First-principles data

DFT-r2SCAN run on Ni-Ru-Al compound NiRu₂Al₃ in P3̄m1 (remark: doubtful: it includes the strain energy of another functional's geometry) finished: energy of formation = -0.77 eV/atom
DFT-PBE run on titanium molybdenum silicide (TiMoSi₂) in Pmm2 (remark: doubtful: it includes the strain energy of another functional's geometry) finished: energy of formation = -0.38 eV/atom
DFT-PBEsol run on α-cristobalite silicon(IV) oxide in P4₁2₁2 finished: energy of formation = -2.88 eV/atom; vs experiment: formation enthalpy = -909 kJ/mol (α-cristobalite, 298 K)
DFT-PBE run on tantalum manganese lead silicide (TaMnPb₂Si₂) in C2/m (remark: doubtful: it includes the strain energy of another functional's geometry) finished: energy of formation = 0.38 eV/atom
DFT-PBEsol run on potassium yttrium copper oxide (KYCu₂O₄) in Amm2 finished: energy of formation = -1.57 eV/atom
r2SCAN+rVV10 run on Ta8Nb2C5 in C2/m finished: energy of formation = -0.71 eV/atom
DFT-PBE run on yttrium indium nitride (YInN₂) in Cm (remark: doubtful: it includes the strain energy of another functional's geometry) finished: energy of formation = -0.70 eV/atom
DFT-r2SCAN run on Hg₅S₂Se₂Te in I4̄m2 finished: energy of formation = -0.20 eV/atom
PET-OMat-S (machine-learned potential) run on TaNb4P5 in R-3m finished: energy of formation = -0.56 eV/atom
DFT-PBEsol run on Mg₄SSe₂Te in Cm finished: energy of formation = -1.15 eV/atom
optB88-vdW run on indium monoantimonide (InSb) in Cmcm finished: energy of formation = -0.02 eV/atom; vs experiment: InSb (zincblende, F-43m): formation enthalpy = -30.5 kJ/mol (300 K)
r2SCAN+rVV10 run on 2H-tantalum disulphide finished: energy of formation = -1.28 eV/atom; vs experiment: formation enthalpy = -354 kJ/mol, or -1.223 eV/atom (powder, Kubaschewski's thermochemical tables)
DFT-PBE run on CsLiH₂O₂ in Pm (remark: doubtful: it includes the strain energy of another functional's geometry) finished: energy of formation = -1.32 eV/atom
DFT-PBE run on BaFe2HfO6 in R3 finished: energy of formation = -2.20 eV/atom
DFT-PBE run on lead zirconium tin oxide (Pb₂ZrSnO₆) in Pmm2 finished: energy of formation = -1.94 eV/atom
DFT-PBE run on AgAlSSe in R3m finished: energy of formation = -0.56 eV/atom
PBE+D3(BJ) run on Bi₂OSeTe in R3m finished: energy of formation = -0.51 eV/atom
MACE-MPA-0 (machine-learned potential) run on Ti4S2Se3Te3 in P3m1 (remark: doubtful: it includes the strain energy of another functional's geometry) finished: energy of formation = -1.00 eV/atom
DFT-PBE run on Hg₂SSe in Cm finished: energy of formation = -0.15 eV/atom
PBE+U run on Gd-Cu-Sn compound Gd₄CuSn₈ in Pmm2 finished: energy of formation = -0.53 eV/atom
DFT-PBE run on TaPV₂O₁₀ in Pm finished: energy of formation = -2.23 eV/atom
DFT-PBEsol run on CoNi₃SiGe₃ in Pm finished: energy of formation = -0.42 eV/atom
vdW-DF-cx run on HfVAsP in Imm2 (remark: doubtful: it includes the strain energy of another functional's geometry) finished: energy of formation = -0.77 eV/atom
MACE-MPA-0 (machine-learned potential) run on yttrium cobalt silicide (YCo₄Si) in P6̄m2 finished: energy of formation = -0.37 eV/atom